Calculated properties

Within MACE-MPA-0+D3(BJ) (machine-learned potential), K2HgTiTe4 (I-42m) (-4.5% biaxial strain in the (001) plane, other dimensions held) (remark: without LO-TO splitting) is found to have a highest optical phonon frequency at Γ of 254 cm^-1.

Ga2AsSb (P-4m2) (at 0.5 GPa) was studied in PBEsol, where its average volume per atom equals 25.5 Å^3/atom.

Sn3ZnO4 (Pmm2) (+2% biaxial strain in the (001) plane) was studied in PBE+D3(BJ), where its average volume per atom equals 17.8 Å^3/atom.

Within PBE, AgCl (F-43m) (+3% uniaxial strain along [110]) is found to have a frequency of the lowest Γ-point optical mode (negative values denote imaginary frequencies) of 110.6 cm^-1.

Within PBE0@PBE, tetragonal Mg2ZnO3 (magnesium zinc oxide) (I4/mmm) (+1.6% uniaxial strain along [100]) is found to have a calculated band-gap energy of 5.02 eV.

trigonal AlGaN2 (aluminum gallium nitride) (P3m1) was studied in PBE, where its density ρ equals 4.623 g/cm3, its avg. NN distance r_NN equals 1.922 Å, its cell length a equals 3.172 Å, its c lattice constant equals 5.143 Å and its average nearest-neighbor distance at the 4-coordinate Al site equals 1.917 Å.

tetragonal TaNiAl2 intermetallic (I4/mmm) was studied in PBE, where its DOS within ~0.2 eV of E_F equals 0.893 states/eV per atom and its average electron speed at the Fermi level equals 2.523 10⁵ m/s.

monoclinic HfSnTi2O8 (hafnium tin titanium oxide) (P2) was studied in PBEsol (remark: without LO-TO splitting), where its highest optical phonon frequency at Γ equals 799 cm^-1.

Within LDA, tetragonal Pb2HgSn2Te5 (lead mercury tin telluride) (P4mm) (+2% biaxial strain in the (001) plane) (remark: doubtful: the k-mesh, or the interpolation on it, may be too coarse) is found to have a DOS within ~0.2 eV of E_F of 0.369 states/eV per atom.

Within SCAN, rhombohedral Si4Ge3Sn (R3m) (remark: doubtful: it includes the strain energy of another functional's geometry) is found to have an E_f of 0.10 eV per atom.

PbCaCu2Se4 (P4/mmm) was studied in PBEsol, where its DOS within ~0.2 eV of E_F equals 0.325 states/eV per atom.

hexagonal LaRu3Si2 (lanthanum ruthenium silicide) (P6/mmm) was studied in PBEsol, where its DOS within ~0.2 eV of E_F equals 0.929 states/eV per atom.

argutite (GeO2) was studied in PBE, where its E_f equals -1.59 eV per atom. Experiment gives it a formation enthalpy of -580.1 kJ/mol (298.15 K).

Y2Zr2O7 (Fd-3m) was studied in SevenNet-0 (machine-learned potential), where its average volume per atom equals 13.5 Å^3/atom.

tetragonal CdScAlTe4 (cadmium scandium aluminum telluride) (I-4) was studied in LDA, where its harmonic mean of the directional hole effective masses equals 1.012 m_0.

orthorhombic BaSrHf2O6 (barium strontium hafnium oxide) (Cmmm) was studied in MACE-MPA-0 (machine-learned potential), where its average volume per atom equals 14.5 Å^3/atom.